Computed values

PbSnPF (space group Amm2, no. 38) by PBEsol => volume 22.3 Å³/atom
θ-TaN (space group P-6m2) by r2SCAN => volume 10.8 Å³/atom; vs experiment: volume = 10.78 Å³/atom (diffraction)
Ba₂Pd₇Hg₃O₁₄ (barium palladium mercury oxide) (space group C2/m, no. 12), -1.2% strain applied along the [001] axis by PBE => volume 14.6 Å³/atom; vs experiment: unstrained Ba2Pd7Hg3O14 (C2/m): volume = 13.79 Å³/atom (diffraction)
Be3CoO4 (space group I-42m) by PBE => volume 8.1 Å³/atom
Sr₂BiNbO₆ (strontium bismuth niobium oxide) (space group P4/mmm, no. 123) by MACE-MPA-0 (machine-learned potential) => volume 15.6 Å³/atom
InBAsSb (space group R3m, no. 160), at a pressure of 3 GPa by PET-OMat-S (machine-learned potential) => volume 20.8 Å³/atom
intermetallic LaNi₂Sn₂ (space group I4/mmm, no. 139), at a pressure of 8 GPa by LDA => volume 18.5 Å³/atom
CoZnO2 (space group Cm) by BLYP => volume 12.6 Å³/atom
Fe₄GeSi₃ (space group R3, no. 146) by PET-OMat-S (machine-learned potential) => volume 11.4 Å³/atom
La₃Sc₂N₅ (lanthanum scandium nitride) (space group C2/m, no. 12) by PBEsol => volume 15.3 Å³/atom
BaTiSi₃O₉ (space group P-6c2, no. 188) by MACE-MPA-0 (machine-learned potential) => volume 13.9 Å³/atom; vs experiment: volume = 13.31 Å³/atom (diffraction)
In₂PSb (space group Cm, no. 8), (001) in-plane biaxial strain of -0.5% by LDA => volume 23.0 Å³/atom
YOs₂Si₂ (yttrium osmium silicide) (space group I4/mmm, no. 139) by revTPSS => volume 16.4 Å³/atom
InAlPAs (space group Pmm2, no. 25) by PET-OMAD-S (machine-learned potential) => volume 24.0 Å³/atom
intermetallic YScAuGa (space group P4₂/mmc, no. 131) by PET-OMAD-S (machine-learned potential) => volume 20.5 Å³/atom
magnesium titanium trioxide (MgTiO₃) (space group P4mm, no. 99), at a pressure of 5 GPa by PBEsol => volume 11.4 Å³/atom; vs experiment: MgTiO3 (R-3) at ambient pressure: volume = 10.25 Å³/atom (diffraction)
α-beryllium diiodide (space group Ibam, no. 72) by LDA => volume 31.4 Å³/atom; vs experiment: volume = 34.29 Å³/atom (diffraction)
In₄GaAs₂P₃ (space group I-4m2, no. 119) by SevenNet-0 (machine-learned potential) => volume 26.4 Å³/atom
HfSiCSn (space group Cm, no. 8), at a pressure of 0.5 GPa by r2SCAN => volume 18.1 Å³/atom
rutile germanium(IV) oxide, -0.8% strain applied along the [100] axis by WC => volume 9.7 Å³/atom; vs experiment: unstrained GeO2 (P42/mnm): volume = 9.22 Å³/atom (diffraction)
Ti (space group Im-3m), at 6 GPa by GFN1-xTB (tight binding) => volume 17.1 Å³/atom; vs experiment: Ti (Im-3m) at ambient pressure: volume = 17.68 Å³/atom (298 K, diffraction)
zinc-blende zirconium(IV) carbide (space group F-43m, no. 216) by PBE => volume 16.5 Å³/atom; vs experiment: ZrC (Fm-3m): volume = 12.98 Å³/atom (298 K, diffraction)
intermetallic Fe₂PdNi (space group P4/mmm, no. 123), (001) in-plane biaxial strain of +1.5% by MACE-MPA-0 (machine-learned potential) => volume 12.9 Å³/atom
WCrAlC (tungsten chromium aluminum carbide) (space group P6₃mc, no. 186) by MACE-MPA-0 (machine-learned potential) => volume 12.4 Å³/atom